HSEsol gives a rock-salt barium telluride(110) slab in No. 225 (14.7 Å thick layer) an ionization potential (IP) of 4.48 eV. In experiments on BaTe (cubic, Fm-3m), the ionisation energy is 4.8 eV (298 K, photoelectric threshold).
LDA predicts that a TaMoN2(10-10) slab in No. 164 (9.9 Å thick layer) has a mean nearest-neighbor separation of 2.117 angstrom, a vertical distance between the film's topmost and bottommost nuclei of 8.649 angstrom and a shortest interatomic distance d_min of 2.075 angstrom.
GLLB-SC predicts that the (11-20) surface of Al2GaP2As in P3m1 (5.9 Å film) has a calculated bandgap energy of 1.31 eV.
PBEsol gives GaSc2InO6 in No. 146 a bulk modulus of 185 GPa.
LDA gives a L12 Ni3Fe(111) slab (8.1 Å thick layer) (remark: doubtful: it includes the strain energy of another functional's geometry) an E_surf of 2.59 J/m2.
PBEsol gives a CoFe(010) slab in No. 11 (16.0 Å thick layer) an average DOS within approximately ±0.2 eV of the Fermi level of 0.921 states/eV per atom, a spin polarization around the Fermi energy of -67.98 % and a maximum local spin moment of 2.858 μ_B.
MACE-MPA-0+D3(BJ) (machine-learned potential) gives BiBr in C2/m a cell volume per atom of 35.6 Å^3/atom.
PW91 gives a two-dimensional crystal of ZrSeTe in No. 160 (3L) an E_vac − E_CBM of 5.33 eV.
rVV10 gives the (001) surface plane of sellaite (magnesium fluoride) (13.7 Å thick layer) (remark: doubtful: it includes the strain energy of another functional's geometry) an E_surf of 1.19 J/m2.
rev-vdW-DF2 predicts that rhombohedral boron nitride has a unit-cell edge length a of 2.512 angstrom, a c-axis lattice parameter of 9.771 angstrom, a density of 2.315 g/cm³, a mean nearest-neighbor separation of 1.450 angstrom and a mean interlayer distance of 3.257 angstrom. Experimentally, it has a = 2.504, c = 10 Å (r-BN, 298 K, X-ray structural analysis) and a density of 2.25 g/cm³ (rhombohedral).
r2SCAN gives Cu(Pd) in palladium (Pd) (x_Cu = 12.5%) a unit-cell edge length a of 3.879 angstrom, a mean dopant-site bond length (CN = 12) of 2.743 angstrom and a lattice volume change on a per-atom basis of -2.637 %.
PBE predicts that the (0001) surface plane of potassium oxide (K2O) in No. 147 (4.5 Å thick layer) has a mean nearest-neighbor separation of 2.630 angstrom, a vertical distance between the film's topmost and bottommost nuclei of 2.372 angstrom and a shortest interatomic distance d_min of 2.630 angstrom.
vdW-DF predicts that the (010) surface plane of tantalum pentoxide (Ta2O5) in No. 65 (13.0 Å thick layer) has an ionization potential (IP) of 5.57 eV.
r²SCAN+D3(BJ) predicts that Te(Se) (site 2 of 2) in WSSe in No. 187 (1 out of 16) has a unit-cell edge length a of 3.236 angstrom, a c-axis lattice parameter of 25.64 angstrom, a mean dopant-site bond length (CN = 3) of 2.691 angstrom and a lattice volume change on a per-atom basis of 0.901 %.
PBEsol gives W substituting for Mo in HfMoSi2C4 in P3m1 (1 in 4) (remark: doubtful: it includes the strain energy of another functional's geometry) a substitution energy E_sub of 0.02 eV.
LDA predicts that a NbWC(11-20) slab in No. 156 (7.7 Å thick layer) (remark: doubtful: it includes the strain energy of another functional's geometry) has an E_surf of 3.78 J/m2.
PBE gives Zn2As3I in No. 15 a unit-cell edge length a of 8.089 angstrom, a unit cell dimension b of 9.377 angstrom, a c-axis lattice parameter of 7.820 angstrom, a density of 5.484 g/cm³, a mean nearest-neighbor separation of 2.536 angstrom and a ∠(a, c) of the conventional cell of 99.90 deg.
HSE06 predicts that rock-salt magnesium selenide in No. 225 has a calculated widest DOS gap near the Fermi level EF of 2.800 eV and a calculated HOMO-LUMO gap of 2.800 eV. Measurements on MgSe (zinc blende, F-43m) find a band gap of 4.05 eV (300 K).
r2SCAN gives InGaO3 in No. 161 a cell volume per atom of 11.0 Å^3/atom. In the lab, InGaO3 (P63/mmc) shows a volume of 11.42 Å³/atom (diffraction).
PBE predicts that a cubic zirconium nitride(001) slab (9.2 Å thick layer) has a mean nearest-neighbor separation of 2.218 angstrom, a vertical distance between the film's topmost and bottommost nuclei of 6.950 angstrom and a shortest interatomic distance d_min of 2.141 angstrom.
PBEsol+D3(BJ) predicts that the (001) surface plane of calcium oxide (CaO) (19.4 Å thick layer) has an E_vac − E_CBM of 1.08 eV. Measurements on CaO (Fm-3m) find an electron affinity of 0.8 eV (approximate).
PBEsol predicts that a (100) film of ZrGa3 (about 10 Å thick, with Cd for the outermost Ga) has an average DOS within approximately ±0.2 eV of the Fermi level of 0.650 states/eV per atom.
LDA+SOC predicts that WMoSe4 in No. 187 has a C44 of 20.76 GPa and a Poisson's ratio (Hill) of 0.194.
r2SCAN gives the (11-20) surface of Si2GeSn in R3m (8.2 Å film, hydrogen-capped) an E_vac − E_CBM of 3.40 eV.